Task: estimate the r²SCAN result for rhombohedral C$_4$Hf$_2$NbTa (space group R$\bar{3}$m).
Answer: a 3.213 angstrom and length of lattice vector c 31.59 angstrom

Task: estimate the HSE result for monoclinic zirconium dioxide (space group P2$_1$/c).
Answer: a 5.150 angstrom, unit-cell edge length b 5.198 angstrom, length of lattice vector c 5.322 angstrom and conventional unit-cell parameter β 99.56 °
As measured, it has a = 5.147, b = 5.205, c = 5.319 Å (powder XRD, on the paper's own axes).

Task: estimate the r²SCAN result for monoclinic BMgPdRh$_2$ (space group P2/m).
Answer: a 4.083 angstrom, unit-cell edge length b 4.082 angstrom and length of lattice vector c 4.125 angstrom

Q: What does r2SCAN+rVV10 give for rhombohedral molybdenum disulphide?
A: The a is 3.177 angstrom, the length of lattice vector c is 18.54 angstrom, the density is 4.922 g/cm3, the mean nearest-neighbour (NN) spacing is 2.404 angstrom and the average distance between S and its 3 nearest neighbours is 2.404 angstrom.
When MoS2 (R3m) is measured, a = 3.16, c = 18.45 Å (molybdenite-3R) and the density is 5.0098 g/cm³ (3R, single crystal).

Q: What does r²SCAN give for copper at the iridium position (14-fold site) in tetragonal Al$_4$Ir$_2$NiRu (space group P4mm) (1 out of 8)?
A: The a is 2.984 angstrom, the length of lattice vector c is 11.64 angstrom, the avg. dopant–NN distance (14 neighbors) is 2.741 angstrom and the relative change in volume per atom is -0.062 %.

Task: estimate the r²SCAN result for Pt substituting for Cu in PdCu2In (space group P4/mmm) (1 in 16).
Answer: a 3.885 angstrom, length of lattice vector c 3.890 angstrom, avg. dopant–NN distance (12 neighbors) 2.777 angstrom and relative change in volume per atom 0.797 %

Task: estimate the r²SCAN result for AlBiO4 (space group Cmmm).
Answer: a 6.465 angstrom, unit-cell edge length b 6.554 angstrom, length of lattice vector c 3.160 angstrom, density 7.440 g/cm3, mean nearest-neighbour (NN) spacing 1.943 angstrom and shortest interatomic distance 1.889 angstrom

Q: What does r²SCAN give for Ag substituting for Hf (13-fold site) in Hf5Te4 (space group I4/m) (1 in 15)?
A: The a is 10.68 angstrom, the length of lattice vector c is 3.873 angstrom, the avg. dopant–NN distance (13 neighbors) is 3.294 angstrom and the relative change in volume per atom is 1.310 %.

Q: What does r²SCAN give for monoclinic AlGa$_2$N$_2$P (space group C2)?
A: The a is 4.826 angstrom, the unit-cell edge length b is 14.21 angstrom, the length of lattice vector c is 3.402 angstrom, the density is 4.522 g/cm3, the mean nearest-neighbour (NN) spacing is 2.025 angstrom and the average distance between Ga and its 4 nearest neighbours is 2.069 angstrom.

Q: What does HSE give for orthorhombic BiClO$_2$Pb (space group Cmcm)?
A: The a is 5.648 angstrom, the unit-cell edge length b is 12.61 angstrom, the length of lattice vector c is 5.582 angstrom, the density is 8.083 g/cm3, the mean nearest-neighbour (NN) spacing is 2.476 angstrom and the shortest interatomic distance is 2.215 angstrom.
Experimentally, BiClO2Pb (Cmcm) has a = 5.627, b = 12.425, c = 5.575 Å (diffraction, on the paper's own axes) and a density of 8.16 g/cm³ (perite).

Q: What does HSE give for Cd substituting for Zn in ZnGaAlS4 (space group I-4) (1 in 5)?
A: The a is 5.384 angstrom, the length of lattice vector c is 10.40 angstrom, the avg. dopant–NN distance (4 neighbors) is 2.525 angstrom and the relative change in volume per atom is 1.680 %.

Q: What does r²SCAN give for oxygen at the nitrogen position (site 3 of 3) in trigonal Al$_2$CN$_5$Ti$_8$ (space group P$\bar{3}$m1) (5% O substitution)?
A: The a is 2.992 angstrom, the length of lattice vector c is 23.43 angstrom, the avg. dopant–NN distance (6 neighbors) is 2.189 angstrom and the relative change in volume per atom is 0.106 %.

Q: What does GGA-PBEsol give for Cu substituting for Fe (next to 8 Fe) in Fe3Ge (space group Fm-3m) (4.17% Cu)?
A: The a is 5.635 angstrom, the avg. dopant–NN distance (8 neighbors) is 2.426 angstrom and the relative change in volume per atom is 0.180 %.

Task: estimate the r²SCAN result for yttrium at the scandium position in a sheet of InS$_3$Sc (1 out of 4).
Answer: a 3.899 angstrom, unit-cell edge length b 6.542 angstrom, distance between the outermost atomic planes 7.530 angstrom, avg. dopant–NN distance (6 neighbors) 2.727 angstrom and areal strain based on area per atom 1.887 %

Task: estimate the r²SCAN result for orthorhombic B$_4$CrFe$_2$Mg (space group Pmmm).
Answer: a 2.895 angstrom, unit-cell edge length b 2.931 angstrom and length of lattice vector c 8.509 angstrom

Task: estimate the HSE result for rhombohedral AgAsNi$_2$O$_6$ (space group R3).
Answer: a 4.909 angstrom and length of lattice vector c 15.03 angstrom